rVV10 gives MgGe2TiO5 (P3m1) a cell volume per atom of 14.4 Å3/atom. PBE gives NdMn2Cu3Pb (Pnma) an E_f of 0.01 eV atom⁻¹. Experimentally, unstrained NbN (hexagonal epsilon, P63/mmc) has a shear modulus of 201 GPa (ceramic, 300 K, ultrasonic measurements). Experimentally, unstrained NbN (ε, hexagonal, P63/mmc) has a Young's modulus of 480 GPa. PET-MAD-S 1.6 (machine-learned potential) predicts that WC-type niobium nitride (on the lattice of WN) has a Hill-averaged shear modulus G_H of 235.6 GPa, an E_VRH of 565.4 GPa, a stiffness matrix element C11 of 595.9 GPa, a stiffness matrix element C12 of 169.2 GPa, a stiffness matrix element C13 of 152.9 GPa and a stiffness matrix element C33 of 689.6 GPa. PBE predicts that aluminum nitride (AlN) (-1% uniaxial strain along [11-20]) has an E_strain of 1.106 meV/atom and a tension-positive uniaxial stress of -3.271 GPa.